- 3C-SiC in F-43m, (110) surface, 12.3 Å film, hydrogen-capped: optB88-vdW surface energy referenced to the bulk and molecular H2 0.013 J/m^2
- MnFe3 in Cmmm, Co substituting for Mn, 25% Co: GGA-PBEsol (remark: doubtful) density of electronic states g(E) within roughly 0.4 eV on either side of the Fermi level 1.033 states/eV per atom, spin polarization ratio near the Fermi energy 22.66 %, total spin magnetic moment of the cell 31.35 μB, max. atomic spin moment m_s 2.321 μB
- ordered ZnS0.25Se0.25Te0.5 in P3m1, No. 156, V(Te)⁰ (site 2 of 2), 32-atom simulation cell, with respect to the elemental phases: GGA-PBE defect formation energy 2.64 eV
- AuBiTe4 in P2/m, No. 10: PET-MAD-S 1.6 (machine-learned potential) bulk elastic modulus 27 GPa
- cubic diamond (C): GGA-PBEsol cell volume per atom 5.6 Å³/atom; vs lab value: volume 5.67 Å³/atom (313 K, diffraction)
- CaBe2Ge2 in Cmme, No. 67, Ga(Ge) (5-fold site), 1 in every 12 substituted: GGA-PBEsol unit cell dimension a 5.622 angstrom, lattice parameter b 5.644 angstrom, length of lattice vector c 9.877 angstrom, mean dopant-site bond length (CN = 5) 2.379 angstrom, ΔV/V (per-atom volumes) 0.066 %
- ordered Sn0.2Ge0.4Si0.4 in R3m, No. 160: SevenNet-0 (machine-learned potential) heat of formation 0.06 eV per atom
- wurtzite GaP in P6_3mc, No. 186, P(i)⁰, supercell size: 36 atoms: GGA-PBEsol (remark: doubtful) total spin magnetic moment of the cell 0.097 μB, max. atomic spin moment m_s 0.014 μB
- In2SiGeO7 in Cm, No. 8: PBEsol+D3(BJ) calculated band-gap energy 2.32 eV
- InGaAl2O6 in R3, neutral In vacancy, 40-atom cell: PBEsol+D3 total spin magnetic moment of the cell 3 μB, max. atomic spin moment m_s 0.506 μB
- Cd2AsPTe6 in Cm, No. 8: PBE+D3(BJ) cell volume per atom 30.5 Å³/atom
- BN in P-6m2, No. 187: PBE0@PBE calculated band-gap energy 6.36 eV; vs lab value: optical gap 6.04 eV (deep-UV cryogenic micro-photoluminescence of the exciton)
- ordered InTe0.25Se0.5S0.25 in Pm, No. 6, 2D sheet, layer number N = 1: PBEsol+D3(BJ) heat of formation -0.33 eV per atom
- ilmenite KSbO3(11-20), 5.5 Å thick layer: GGA-PBE ionisation energy 6.07 eV
- wurtzite HgS(10-10), 14.4 Å thick layer: PBEsol+D3(BJ) E_vac − E_CBM 5.24 eV
- In2S3 in R-3c: MACE-MPA-0 (machine-learned potential) heat of formation -0.52 eV per atom; vs lab value: In2S3 (I41/amd): formation enthalpy -355.8 kJ/mol (298 K)